First-principles data

Compound & Space group & System & Theory & Remark & Result & measured \\
\hline
wurtzite HgTe & - & - & MACE-MPA-0 (machine-learned potential) & - & volume per atom 37.1 Å³ per atom & HgTe (F-43m): volume = 33.85 Å³/atom (diffraction) \\
IrWO5 & Amm2 & Ta substituting for W, 1 in 4 & PBE & - & near-Fermi-level density of states (DOS, window half-width ≈ 0.4 eV) 0.263 states/eV per atom & - \\
SnZrBa$_2$O$_6$ & P4/mmm, no. 123 & - & SevenNet-l3i5 (machine-learned potential) & - & volume per atom 15.0 Å³ per atom & - \\
(010)-oriented NiHfGeSi surface & P2$_1$/m, no. 11 & 3.7 Å thick film & r2SCAN & - & near-Fermi-level density of states (DOS, window half-width ≈ 0.2 eV) 0.695 states/eV per atom & - \\
TaNb2W3C5 & Cm & - & vdW-DF-cx & doubtful: it includes the strain energy of another functional's geometry & mixing energy relative to Nb$_3$W$_3$C$_5$ and Ta$_3$W$_3$C$_5$ in the Cm structure -4.964 meV atom⁻¹ & - \\
Ga2SeS & P3m1 & - & HSE06@PBE & - & computed minimum vertical band gap 2.087 eV & - \\
BiSnSbTe$_4$ & R3m, no. 160 & nanosheet, number of layers: 2 & r²SCAN+rVV10 & - & electron effective mass m* 0.16 m₀ & - \\
B2 NiMn & Pm-3m & (110) surface, 4.1 Å film & vdW-DF-cx & - & E$_{vac}$ − E$_F$ 4.28 eV & - \\
VNbO4 & Pmma & neutral V vacancy, 24-atom cell & PBE & - & near-Fermi-level density of states (DOS, window half-width ≈ 0.4 eV) 0.181 states/eV per atom; spin polarization P close to the Fermi level 18.72 %; total magnetic moment per cell 2.009 μ_B; maximum atom-resolved spin moment 0.547 μ_B & - \\
AlTaO4 & Cmc21 & - & WC & - & computed band gap 3.40 eV & - \\
(100)-oriented NiPdGe$_2$ surface & Pmn2$_1$, no. 31 & 7.0 Å thick film & r2SCAN & - & E$_{vac}$ − E$_F$ 4.60 eV & - \\
Ga$_3$Sc$_2$Y$_2$N$_7$ & Imm2, no. 44 & - & r2SCAN & - & highest Γ-point phonon frequency of the simulation cell 678.6 cm-1 & - \\
CsRb3H4 & Pm-3m & - & PBEsol & - & static dielectric constant 9.8 & - \\
(001)-oriented rock salt AgCl surface & Fm$\bar{3}$m, no. 225 & 5.6 Å thick film & r2SCAN & doubtful: it includes the strain energy of another functional's geometry & surface energy σ 0.23 J/m^2 & - \\
ordered In$_{0.5}$Ga$_{0.5}$Te & - & neutral Ga vacancy (V$_{Ga}$) (site 2 of 2) in a sheet, 36-atom supercell & PBE & - & E$_{vac}$ − E$_F$ 5.22 eV & - \\
rock salt NbC & Fm$\bar{3}$m, no. 225 & - & PET-MAD-S 1.6 (machine-learned potential) & - & volume per atom 11.4 Å³ per atom & volume = 11.16 Å³/atom (diffraction) \\
Cu2O & Pn-3m & (111) surface, 7.5 Å film & HSE03 & - & E$_{vac}$ − E$_{CBM}$ 4.01 eV & Cu2O (Pn-3m): electron affinity = 3.1 eV (approximate value) \\
(100)-oriented Ti$_2$ZrHf$_3$N$_6$ surface & C2/m, no. 12 & 4.7 Å thick film & PBEsol & - & E$_{vac}$ − E$_F$ 3.44 eV & - \\
(010)-oriented Sn$_3$HfO$_8$ surface & Cmmm, no. 65 & 6.9 Å thick film & PBE & - & average nearest-neighbor distance ⟨d$_{NN}$⟩ 2.020 Å; slab thickness between the outermost nuclei 6.530 Å; minimum nearest-neighbour distance 1.930 Å & - \\
Sn3SiS8 & C2 & - & revPBE & - & volume per atom 30.8 Å³ per atom & - \\
Ga2AlInO6 & R3 & neutral H interstitial, 40-atom cell, from the pure elements & PBEsol & - & ΔE$_f$ 1.95 eV & - \\
(311)-oriented SrB$_6$ surface & Pm$\bar{3}$m, no. 221 & 5.0 Å thick film & PBEsol+D3 & doubtful: it includes the strain energy of another functional's geometry & surface energy σ 2.63 J/m^2 & - \\
SnMgO$_2$ & Pm, no. 6 & neutral O vacancy (V$_{O}$) (site 5 of 6), relative to the pure elements, supercell of 24 atoms & SevenNet-0+D3(BJ) (machine-learned potential) & doubtful: it relaxed to a cell whose proportions differ from the given one's by over 8% & ΔE$_f$ 4.31 eV & - \\
θ-TaN & P-6m2 & Se substituting for N, 1 in 18 & r2SCAN & - & cell parameter a 2.970 Å; unit cell dimension c 2.918 Å; average of the 6 shortest interatomic distances from the doping site 2.391 Å; volume change per atom 3.518 % & - \\
Al$_2$BaTe$_4$ & I422, no. 97 & - & PBE+D4 & - & computed minimum vertical band gap 1.683 eV & - \\
Rh2O3(II)-type Al$_2$O$_3$ & - & - & PBEsol & - & cell parameter a 7.050 Å; length of lattice vector b 4.830 Å; unit cell dimension c 4.966 Å; ρ 4.005 g/cm^3; average nearest-neighbor distance ⟨d$_{NN}$⟩ 1.871 Å; minimum nearest-neighbour distance 1.863 Å & Al2O3 (R-3c): density = 3.98 g/cm³ (ceramic, sintered) \\
SnInAu$_2$Sb$_2$ & R3m, no. 160 & neutral Sb vacancy (V$_{Sb}$) (10-fold site), 24-atom supercell & PBE & - & near-Fermi-level density of states (DOS, window half-width ≈ 0.4 eV) 0.436 states/eV per atom & - \\
B20 CoSi & P213 & In substituting for Si, 1 in 16 & PET-OMat-S (machine-learned potential) & - & substitutional energy 2.49 eV & - \\
ordered GaTe$_{0.5}$Se$_{0.5}$ & Cm, no. 8 & - & PBE+D3(BJ) & - & computed band gap 0.75 eV & GaTe0.5Se0.5 (alloy, monoclinic, C2/m): band gap = 1.8 eV (nanostructure, photoluminescence) \\
(11$\bar{2}$0)-oriented CrCuSe$_2$ surface & R3m, no. 160 & 3.6 Å thick film & LDA & doubtful & spin polarization P close to the Fermi level 98.95 % & - \\
GeSb$_2$S$_2$Te$_2$ & R3m, no. 160 & nanosheet, 1 ML & optB88-vdW & doubtful & E$_{vac}$ − E$_{CBM}$ 5.22 eV & - \\
(11$\bar{2}$0)-oriented Mo$_2$Fe surface & P$\bar{3}$m1, no. 164 & 4.3 Å thick film & PBEsol & - & surface energy σ 2.81 J/m^2 & - \\